[PBEsol+D3(BJ)] tetragonal Be2CuGaSe4 (space group No. 121): V/N = 18.7 Å³/atom
[PET-OMAD-S (machine-learned potential)] trigonal TiTaN2 (space group No. 164): V/N = 10.1 Å³/atom
[PET-MAD-S 1.6 (machine-learned potential)] orthorhombic In4Ga2P3As3 (space group No. 25): V/N = 25.1 Å³/atom
[PET-MAD-S 1.6 (machine-learned potential)] tetragonal Fr2PI5 (space group No. 107): V/N = 48.1 Å³/atom
[optB86b-vdW] cubic Ir4Sn3Pb5 (space group No. 215): V/N = 23.5 Å³/atom
[hybrid DFT (HSE06)] tetragonal K2SO4 (space group No. 139): V/N = 12.5 Å³/atom [lab value: K2SO4 (Pnma): volume 15.50 Å³/atom (diffraction)]
[DFT (PBEsol)] monoclinic Cu2Lu2STe3 (space group No. 5): V/N = 23.7 Å³/atom
[DFT (PBEsol)] trigonal BaSrZn2Si2 (space group No. 164): V/N = 24.4 Å³/atom
[OFR2] monoclinic Ba2SrAl2As4 (space group No. 12): V/N = 27.5 Å³/atom
[hybrid DFT (HSE06)] YNiSi2 (space group R-3m): V/N = 16.4 Å³/atom
[DFT (PBEsol)] tetragonal HgCu4 (space group No. 87), +2% uniaxial strain along [110]: V/N = 13.1 Å³/atom
[DFT (PBEsol)] tetragonal Mg2ScZn (space group No. 99): V/N = 20.1 Å³/atom
[DFT (r2SCAN)] cubic VSi (space group No. 198): V/N = 13.1 Å³/atom
[DFT (r2SCAN)] HfNbSi2As2 (space group P4mm): V/N = 16.9 Å³/atom
[DFT (r2SCAN)] tetragonal BSi2Bi (space group No. 122): V/N = 19.5 Å³/atom
[PET-OMAD-S (machine-learned potential)] GaAlIn2SbAs3 (space group Pmm2): V/N = 26.8 Å³/atom
[DFT (r2SCAN)] SrLu2S2H4 (space group I4/mmm): V/N = 14.6 Å³/atom
[vdW-DF2] tetragonal RhCu (space group No. 123): V/N = 14.7 Å³/atom
[DFT (PBEsol)] tetragonal SrHfO3 (space group I4/mcm), -1.5% biaxial strain in the (110) plane: V/N = 13.2 Å³/atom
[r2SCAN+SOC] MoInZn2 (space group P4/mmm): V/N = 17.2 Å³/atom
[DFT (r2SCAN)] orthorhombic ZnSnO3 (space group No. 38): V/N = 16.6 Å³/atom
[PET-MAD-S 1.6 (machine-learned potential)] tetragonal CaY2Pt3 (space group No. 123): V/N = 21.3 Å³/atom
[DFT (r2SCAN)] Nb2VMn3Al6 (space group Imm2): V/N = 13.6 Å³/atom
[PET-OMAD-S (machine-learned potential)] HfTi3CN3 (space group Pm-3m): V/N = 10.0 Å³/atom